DFT results

trigonal Ag3 Ga2 (space group P-3m1) was studied in PET-OMat-S (machine-learned potential), where its average volume per atom equals 19.0 Å³/atom.
cubic Ca1 In3 (space group Pm-3m) was studied in PBEsol+D3(BJ), where its average volume per atom equals 23.4 Å³/atom.
Within BEEF-vdW, rhombohedral S6 Se1 Zn7 (space group R3m) is found to have an average volume per atom of 21.0 Å³/atom.
orthorhombic Cd3 S2 Te1 (space group Imm2) was studied in HSE06, where its average volume per atom equals 28.4 Å³/atom.
Within PET-OMAD-S+D3(BJ) (machine-learned potential), tetragonal Cd1 N2 Si1 (space group I-42d) (at a pressure of 8 GPa) is found to have an average volume per atom of 11.1 Å³/atom.
Within PBEsol, tetragonal As2 Ba2 Mn1 O2 Zn2 (space group I4/mmm) ((001) plane strained biaxially by -1%) is found to have an average volume per atom of 18.4 Å³/atom.
Within SCAN+rVV10, hexagonal Al3 Co1 Ge2 Sc3 (space group P-62m) ((10-10) plane strained biaxially by +0.5%) is found to have an average volume per atom of 16.7 Å³/atom.
Within r2SCAN, orthorhombic Mg1 Rh1 Zn1 (space group Amm2) ((100) plane strained biaxially by +2%) is found to have an average volume per atom of 15.0 Å³/atom.
trigonal Cr1 Ta5 (space group P-3m1) was studied in SevenNet-0 (machine-learned potential), where its average volume per atom equals 17.3 Å³/atom.
Within MS1, Sr4SnP (space group P4/mmm) is found to have an average volume per atom of 37.6 Å³/atom.
monoclinic Cl1 Ga1 Se1 (space group P21/m) was studied in r2SCAN+D3(BJ)-ATM+SOC, where its average volume per atom equals 26.3 Å³/atom.
Within vdW-DF3-opt2, BaScNi2Si2 (space group P4mm) is found to have an average volume per atom of 19.8 Å³/atom.
Within r2SCAN, rhombohedral Bi1 K1 Se2 (space group R3m) (at a pressure of 1.5 GPa) is found to have an average volume per atom of 29.6 Å³/atom. In experiments on Bi1 K1 Se2 (R-3m) at ambient pressure, the volume is 30.22 Å³/atom (298 K, diffraction).
Within HSE06, cubic Fe1 In1 (space group Pm-3m) is found to have an average volume per atom of 18.0 Å³/atom.
Within PBEsol+D3(BJ)-ATM, Ga2Te5 (space group I4/m) is found to have an average volume per atom of 28.1 Å³/atom.
tetragonal Au1 V1 (space group P4/nmm) was studied in HISS (remark: doubtful: the cell isn't fully relaxed), where its average volume per atom equals 16.6 Å³/atom.